{"formula": "VNb3", "sg": "Fm-3m", "xc": "r²SCAN", "volume [Å³ per atom]": 17}
{"formula": "GaB3N3P", "sg": "R3m", "xc": "HSE12s", "volume [Å³ per atom]": 9}
{"formula": "RuPtO4", "sg": "Cmmm", "case": "biaxially strained by -2.4% in the (001) plane", "xc": "HISS", "volume [Å³ per atom]": 10}
{"formula": "WPtAg", "sg": "P4/nmm", "xc": "PET-OMat-S (machine-learned potential)", "volume [Å³ per atom]": 16}
{"formula": "ordered Hf0.5Ti0.5Se2", "sg": "Pmn21", "xc": "MACE-MPA-0 (machine-learned potential)", "volume [Å³ per atom]": 26}
{"formula": "BiGaSO6", "sg": "P312", "xc": "optB86b-vdW", "volume [Å³ per atom]": 11}
{"formula": "Sr2AuO2Br", "sg": "R-3m", "xc": "r²SCAN", "volume [Å³ per atom]": 23}
{"formula": "CaAg2SiSTe3", "sg": "Cm", "xc": "PBEsol", "volume [Å³ per atom]": 28}
{"formula": "AgCd2TlSe4", "sg": "I-42m", "xc": "sX-LDA", "volume [Å³ per atom]": 28}
{"formula": "ZnPt2In", "sg": "Cmcm", "xc": "r2SCAN+D3(BJ)+SOC", "volume [Å³ per atom]": 16}
{"formula": "Rh3Co", "sg": "Pm-3m", "xc": "HISS", "remark": "doubtful", "volume [Å³ per atom]": 14}
{"formula": "SrAg5", "sg": "F-43m", "case": "at p = 1 GPa", "expt.": "SrAg5 (P6/mmm) at ambient pressure: volume 21.29 Å³/atom (diffraction)", "xc": "r²SCAN", "volume [Å³ per atom]": 21}